DFT results

Zn2SSe [P4/nmm] was studied in r²SCAN, where its ΔHf equals -0.59 eV per atom. Sn2ZnGeO4 [#8] was studied in rev-vdW-DF2, where its average distance from the Zn site to its 4 nearest neighbors equals 2.150 Å. Al10MoW [#149] (uniaxially strained by -0.75% along [1-100]) was studied in optB88-vdW, where its calculated band gap equals 0.00 eV. YScSi2O7 [C2] (+3.6% biaxial strain in the (001) plane, other dimensions held) was studied in r²SCAN, where its hole eff. mass (directional harmonic avg.) equals 2.212 m_0, its E_strain equals 33.21 meV/atom and its direction-averaged in-plane stress σip (positive for tension) equals 11.33 GPa. Within PBEsol, Cr3Ge [#221] is found to have a ΔHf of 0.12 eV per atom. Within HSE06@PBE, MoWSe2Te2 [#156] ((0001)-plane biaxial strain: +2.25%) (remark: doubtful: the step to a band edge, which was taken from another method's bands, may not hold here) is found to have a calculated minimum direct band gap of 0.775 eV. wurtzite InP [P63mc] was studied in PBE, where its polycrystalline shear modulus in the Voigt-Reuss-Hill approximation equals 30.90 GPa, its E_Hill equals 79.07 GPa, its energy difference ΔE with respect to the zincblende phase equals 5.93 meV/atom, its Hill-averaged Poisson ratio equals 0.280 and its Vickers hardness (empirical model) equals 4.666 GPa. As measured, InP (F-43m) has a shear modulus of 33 GPa, a Young's modulus of 89 GPa and a microindentation hardness of 4.1 GPa. As measured, InP (zincblende, F-43m) has a Poisson's ratio of 0.37 (single crystal, 300 K, stress and strain within (111) plane, derived from measured elastic constants, ultrasound velocity). MgZn3O4 [I-42m] was studied in HSE06@PBE, where its calculated minimum direct band gap equals 3.108 eV. Measurements on Mg0.25Zn0.75O (alloy, wurtzite, P63mc) find a band gap of 3.8 eV (film, 300 K, optical absorption). Within WC, Zn5S2Se3 [#119] ((100)-plane biaxial strain: +1.5%) is found to have a hole eff. mass (directional harmonic avg.) of 0.244 m_0. B1 yttrium nitride (under uniaxial strain of +1.6% in the [110] direction, other dimensions fixed) was studied in PBEsol (remark: doubtful: the gap is so narrow that the bands may be crossed or inverted), where its calculated minimum direct band gap equals 0.441 eV. Experimentally, unstrained YN (Fm-3m) has a smallest direct gap of 1.45 eV (powder, optical absorption edge). Within PBE0, BAl2NP2 [#156] (remark: doubtful: the step to a band edge, which was taken from another method's bands, may not hold here) is found to have a calculated minimum direct band gap of 1.557 eV. FeCo [#221] (under uniaxial strain of +3% in the [111] direction, other dimensions fixed) was studied in EAM (force field), where its E_strain equals 10.23 meV/atom and its uniaxial stress (tension positive) equals 9.050 GPa. Within PBE, AlTa3C2 [#194] ((0001)-plane biaxial strain: -2%) is found to have a DOS near EF (about ±0.4 eV) of 0.158 states/eV per atom, an E_strain of 17.39 meV/atom and a direction-averaged in-plane stress σip (positive for tension) of -10.79 GPa. MoWS2Se2 [#8] (uniaxially strained by +1.2% along [001]) was studied in rVV10 (remark: doubtful), where its effective mass of electrons equals 0.59 m_0. AgCoCa2 [#123] (ε_biax = +2% in the (001) plane, all other strains zero) was studied in PBEsol, where its mean NN distance equals 3.020 Å, its minimum first-shell coordination distance d_min of Ag equals 3.172 Å and its distance from Ag to its farthest first-shell neighbor equals 3.605 Å. Within PW91, Ca3Cu2O4Cl2 [I4/mmm] (remark: doubtful) is found to have a DOS near EF (about ±0.4 eV) of 0.147 states/eV per atom. Within PBEsol, MoWC [#156] (uniaxially strained by -3% along [1-100]) is found to have an average volume per atom of 12.1 Å3/atom. MgCdZnO3 [P-3m1] (+1% biaxial strain in the (11-20) plane) was studied in PBEsol, where its E_strain equals 1.549 meV/atom and its direction-averaged in-plane stress σip (positive for tension) equals 2.670 GPa. Within GFN1-xTB (tight binding), bismuth telluride [#166] ((0001)-plane biaxial strain: -1.5%) is found to have an E_strain of 1.838 meV/atom and a direction-averaged in-plane stress σip (positive for tension) of -0.651 GPa. HFeO2 [#31] (sheared by +2.25% between the [100] and [001] axes) was studied in rSCAN, where its DOS near EF (about ±0.2 eV) equals 0.145 states/eV per atom, its degree of spin polarisation around EF equals -100 % and its largest local spin magnetic moment μ_spin equals 0.970 μB. Experimentally, unstrained HFeO2 (α (goethite), Pnma) has an ordered moment of 4 μB (for Fe). NbVSi4 [#12] was studied in SCAN, where its calculated band gap equals 0.00 eV. Pb2Ge2C [#8] was studied in PBE (remark: doubtful), where its DOS near EF (about ±0.2 eV) equals 0.251 states/eV per atom. GaIn2AsN4 [#82] was studied in PBEsol, where its average volume per atom equals 14.3 Å3/atom. Within SevenNet-l3i5 (machine-learned potential), antiperovskite Ca3BiN [Pm-3m] (on the lattice of Ca3AuN) is found to have a polycrystalline shear modulus in the Voigt-Reuss-Hill approximation of 40.87 GPa, an E_Hill of 102.0 GPa, an elastic stiffness constant C11 of 122.0 GPa, an elastic stiffness constant C12 of 39.85 GPa and an elastic stiffness constant C44 of 40.72 GPa. 2H delafossite copper gallium oxide was studied in LDA, where its lattice constant a equals 2.942 Å, its c equals 11.32 Å, its theoretical density equals 6.467 g/cm³, its mean NN distance equals 1.862 Å, its minimum first-shell coordination distance d_min of Ga equals 1.974 Å and its distance from Ga to its farthest first-shell neighbor equals 1.974 Å. As measured, CuGaO2 (R-3m) has a density of 6.034 g/cm³ (X-ray). Within revPBE, CuCsF2 [#166] is found to have an effective mass of electrons of 0.51 m_0. Within PBE, Ti7Nb2 [P-6m2] is found to have a lattice constant a of 4.636 Å, a c of 8.401 Å, a theoretical density of 5.532 g/cm³, a mean NN distance of 2.714 Å, a minimum first-shell coordination distance d_min of Ti of 2.676 Å and a distance from Ti to its farthest first-shell neighbor of 3.027 Å. EuSi4O9 [#188] was studied in PBE+U, where its lattice constant a equals 6.464 Å and its c equals 9.495 Å. MgMoO4 [I41/amd] (on the lattice of MgCrO4) was studied in HSE06, where its calculated band gap equals 4.98 eV. Experimentally, MgMoO4 (C2/m) has an optical gap of 4.97 eV (the energy at which the edge's Urbach tails converge, from 100 to 500 K, by optical absorption, on a single crystal). Al5Sb3As2 [#119] was studied in LAK (remark: doubtful: it includes the strain energy of another functional's geometry), where its ΔHf equals -0.34 eV per atom. Mo3W2NbS6Se6 [#189] (uniaxially strained by -1.5% along [0001]) was studied in GFN1-xTB (tight binding), where its average volume per atom equals 17.7 Å3/atom. InBAl2N4 [#111] was studied in LDA, where its average volume per atom equals 10.0 Å3/atom.